First-principles data

| Crystal | Space group | System | Functional | Remark | Energy of formation [eV per atom] | experiment |
|---|---|---|---|---|---|---|
| tetragonal uranium diarsenide (UAs2) | #129 | - | BEEF-vdW, with its ensemble's spread | - | -0.7 | formation enthalpy -252 kJ/mol (298 K) |
| C14 ScOs2 | - | - | PET-OMATPES (a learned potential that was trained on r²SCAN), at its own relaxed structure and not DFT's | - | -0.4 | - |
| monoclinic CeWO4Cl | #7 | - | HSEsol | - | -2.8 | - |
| defect chalcopyrite mercury selenogallate | #82 | - | r²SCAN | - | -0.6 | - |
| orthorhombic BaEu2ZnO5 | #62 | - | r²SCAN+D3 | - | -2.8 | - |
| LiTi2O4 spinel | - | - | optB86b-vdW | - | -3.0 | - |
| B2 iron monoaluminide | - | r2SCAN-optimized structure | RPA | - | -0.3 | formation enthalpy -50 kJ/mol (thermochemical measurement) |
| ilmenite (ferrous titanate) | - | - | r²SCAN+rVV10 | - | -2.6 | formation enthalpy -1207.1 kJ/mol, or -2.5022 eV/atom (298 K) |
| spinel zinc thiochromite | #227 | - | r²SCAN | - | -1.1 | - |
| manganosite (manganese monoxide) | - | - | r²SCAN+D4 | - | -1.9 | formation enthalpy -385 kJ/mol (298 K) |
| epsilon-iron monosilicide | - | - | GGA-PBEsol | - | -0.6 | formation enthalpy -78.6 kJ/mol (298 K, calorimetry by Jounel et al.) |
| cubic zinc telluride (ZnTe) | #216 | - | vdW-DF-cx | - | -0.4 | formation enthalpy -120 kJ/mol (cubic) |
| CrF3 | R-3c | - | SCAN | - | -3.2 | formation enthalpy -1159 kJ/mol (298 K) |
| Ba6BiB3S12 | P21/c | - | B3LYP | it relaxed far from the starting structure | -1.6 | - |
| Gd(NO3)(OH)2 | P21 | - | B3LYP | - | -1.5 | - |
| orthorhombic La2ZrS5 | #62 | - | MS2 | - | -2.2 | - |